Computed values

compound	symmetry	case	theory	remark	result	experiment
BaRu	P63/mmc	-	DFT-r2SCAN	doubtful: two programs disagree under PBEsol	a-axis length 5.412 angstrom	-
WC-type TaC	-	-	DFT-PBEsol	without LO-TO splitting	maximum zone-center phonon frequency (no LO-TO splitting) 524 cm-1	-
Ga₅P₄As	I-4m2	-	DFT-r2SCAN	-	bulk modulus K 85 GPa	-
Ba₃CdO₄	Cmmm	-	LDA (VWN)	doubtful	orientationally averaged effective hole mass (harmonic average) 0.864 m₀	-
TaNbVN₃	Amm2	-	DFT-PBEsol	-	ΘD (elastic) 743.7 K	-
Zn₃Cd	R-3m	lattice fixed to that of Zn₃In	GAM	doubtful: it relaxed to a cell whose proportions differ from the given one's by over 8%	D(E) averaged from about 0.2 eV below to about 0.2 eV above EF 0.372 states/eV per atom; average electron speed at the Fermi level 10.83 10⁵ m/s	-
AlGa₂	Fd-3m	-	MN12-SX	-	theoretical electronic band gap 0.00 eV	-
HfMoS3Te	P3m1	+0.8% biaxial strain in the (0001) plane	r²SCAN+rVV10	-	a-axis length 3.473 angstrom; c 12.63 angstrom; mass per unit volume 6.271 g/cc; mean distance to the closest neighbouring atom 2.544 angstrom; shortest S–X distance (X in the first shell) 2.451 angstrom; longest S–neighbour distance in the first coordination sphere 2.554 angstrom	-
CaGaN	P4/mmm	-	DFT-r2SCAN	-	cell volume per atom 16.4 Å³ per atom	CaGaN (P4/nmm): volume = 16.05 Å³/atom (diffraction)
CO₂	Pa-3	2 GPa	r²SCAN+D3(BJ)	-	lowest ω_opt(Γ) (< 0 if imaginary) 96.76 cm-1	-
Mn₃Ni	Pm-3m	-	DFT-PBEsol	doubtful	theoretical electronic band gap 0.00 eV	-
Sc2S	P4/nmm	-	DFT-PBEsol	-	E_f -1.33 eV per atom	-
Ta3Nb3Mo2WMn3	Imm2	-	DFT (LDA)	-	D(E) averaged from about 0.4 eV below to about 0.4 eV above EF 0.659 states/eV per atom	-
Cd₆STe₅	C2/m	-	DFT-PBEsol	-	mass per unit volume 7.230 g/cc; mean distance to the closest neighbouring atom 2.880 angstrom; a-axis length 21.73 angstrom; unit-cell parameter b 4.133 angstrom; c 7.275 angstrom; lattice parameter β (conventional cell) 109.1 deg	-
Ag₂CdGeSe₂Te₂	C2	uniaxial [010] strain of +1%	DFT-PBEsol	-	lowest ω_opt(Γ) (< 0 if imaginary) 27.31 cm-1	-
WRu₂Zn	Fm-3m	-	revTPSS	-	E_f -0.12 eV per atom	-